First-principles data

Mo₈MnCoPt₂Ni₄ in No. 139 was studied in DFT-r2SCAN, where its mean atomic volume equals 13.5 A^3/atom.

An ultrathin sheet of portlandite CaH₂O₂ (thickness of 3 layers) was studied in PBE0@PBE, where its CBM depth below vacuum equals 0.54 eV.

potassium tantalum oxide in No. 148 was studied in DFT-PBE, where its mean atomic volume equals 15.7 A^3/atom. In experiments on KTaO3 (Pm-3m), the volume is 12.69 Å³/atom (298 K, diffraction).

A neutral Ga vacancy (4-fold site) in ScGa3C3 in P63/mmc (56-atom cell, from the pure elements) was studied in DFT-r2SCAN (remark: doubtful), where its E_form equals 3.41 eV.

the (001) diamond-cubic germanium surface in No. 227 (hydrogen-terminated film, 15.6 Å thick) was studied in PET-MAD-S 1.6 (machine-learned potential), where its surface formation energy with respect to the bulk and H₂ molecules equals 0.723 J/m^2.

Within PBE+D3(BJ), a neutral tin-site vacancy (VSn) (next to 6 I) in Sn₂BrI₃ in No. 156 (simulation box of 24 atoms) (remark: doubtful: the moment doesn't fit the electron count, so bands are partly filled on this k-mesh) is found to have a cell spin magnetic moment of 0.661 μB and a largest on-site spin moment of 0.035 μB.

A neutral S-on-Se antisite in ZrTiS2Se2 in P-3m1 (24-atom cell) was studied in DFT (LDA), where its electronic DOS in a window of about ±0.4 eV centered on the Fermi energy equals 0.201 states/eV per atom.

Ca₂Mg₂OF₆ in No. 59 was studied in DFT (LDA) (remark: doubtful: the cell and its end members may not have kept one structure), where its enthalpy of mixing ΔH_mix from the P42/nmc end members Mg₄OF₆ and Ca₄OF₆ equals 41.49 meV atom⁻¹.

Within HSE06@PBE, the (110) boron nitride surface in No. 216 (film thickness 3.8 Å) is found to have a CBM depth below vacuum of 5.24 eV. In experiments on BN (cubic, F-43m), the electron affinity is -0.3 eV.

Within LAK, a scandium-on-yttrium substitution (ScY) in C14 YOs₂ (with 8.33% scandium) is found to have an electronic DOS in a window of about ±0.4 eV centered on the Fermi energy of 0.846 states/eV per atom.

the (11-20) WMoN₂ surface in No. 194 (film thickness 5.7 Å) was studied in DFT-PBE, where its electronic DOS in a window of about ±0.2 eV centered on the Fermi energy equals 0.585 states/eV per atom.

Within DFT-PBE, neutral interstitial hydrogen (Hᵢ) in copper indium selenide in No. 156 (simulation box of 36 atoms) is found to have a calculated ε(lowest unoccupied) − ε(highest occupied) of 0.000 eV.